DFT results

compound & symmetry & functional & calculated minimum direct energy gap [eV] & experiment \\
\hline
GaAgSSe & I2$_1$2$_1$2$_1$ & DFT-HSE06 & 1.625 & GaAgSSe (alloy, I-42d): band gap 2.33 eV (nanostructure, UV-vis absorption edge extrapolation) \\